Computed values

Sb4O5Cl2 (P21/c, #14), substitutional F impurity at the Cl site (F_Cl), 1 in every 8 substituted
functional: HSE06
lattice parameter along the a axis: 6.352 Å
cell parameter along the b axis: 5.177 Å
c: 13.65 Å
mean nearest-neighbor distance d_NN of the dopant site: 2.013 Å
lattice volume change on a per-atom basis: -1.668 %

InSbTe2 (R-3m), (10-10) surface, 6.4 Å film
functional: WC
conduction band minimum below the vacuum level: 4.39 eV

cadmium zinc oxide CdZn2O3 (Cc, #9), (0 1 0) surface, slab thickness = 5.0 Å
functional: r2SCAN+D4
ionization energy: 5.43 eV

Sn2Si7C3 (Cm)
functional: r²SCAN
density of states within about 0.4 eV of the Fermi energy: 0.153 states/eV per atom

zircon-type dysprosium orthovanadate
functional: PBEsol+U
calculated E_g: 3.20 eV
experiment: band gap 3.65 eV (powder, diffuse reflectance)

Fe3Co8Ga5 (R-3m), neutral Fe vacancy (site 1 of 2), 48-atom cell
functional: r²SCAN
density of states within about 0.4 eV of the Fermi energy: 0.621 states/eV per atom
spin polarization near the Fermi level: -31.18 %
total magnetization of the cell: 46.6 μ_B
maximum spin magnetic moment on a single atom: 2.986 μ_B

Ti2TeSe6, substitutional vanadium impurity at the Te site in a sheet, 1 in every 5 substituted
functional: r2SCAN+D3(BJ)
total magnetization of the cell: 1 μ_B
maximum spin magnetic moment on a single atom: 1.414 μ_B

Ca2Pd3 intermetallic (Cmce, #64), (1 1 0) surface, slab thickness = 4.7 Å
functional: MS-PBEl
vacuum work function: 3.45 eV